DFT results

NbNiPt (space group Pma2)
functional: HSE
remark: doubtful: it includes the strain energy of another functional's geometry
formation energy per atom: -0.35 eV/atom

BiGa2AlN4 (space group Ama2)
functional: MACE-MPA-0 (machine-learned potential)
formation energy per atom: -0.34 eV/atom

C₂H₆Cd (space group P2₁/c), at 0.5 GPa
functional: rVV10
volume per atom: 9.9 A^3/atom
experimental value: C2H6Cd (P21/c) at ambient pressure: volume 11.16 Å³/atom (150 K, diffraction)

Ba2SrCu3As3 (space group R32), +1% uniaxial strain along [11-20]
functional: r²SCAN
lattice constant a: 7.417 Å
c-axis lattice parameter: 27.38 Å
density: 5.903 g/cc
avg. NN distance r_NN: 2.751 Å
distance from arsenic to the closest atom in its first coordination shell: 2.444 Å
distance from arsenic to the furthest atom in its first coordination sphere: 2.510 Å

SrGeP2O8 (space group C2/m)
functional: r²SCAN
median optical excitation energy: 13.08 eV

Cu4Zn5 (space group I4/mmm), +2% biaxial strain in the (001) plane, other dimensions held
functional: r²SCAN
calculated VBM–CBM gap: 0.00 eV

Mg3AsCl3 (space group Pm)
functional: HSE
conduction-band effective mass: 0.32 m_e

MgIn₃ (space group Pm3̄m)
functional: GW (G₀W₀@PBE)
remark: doubtful
average band velocity magnitude at E_F: 12.02 10⁵ m/s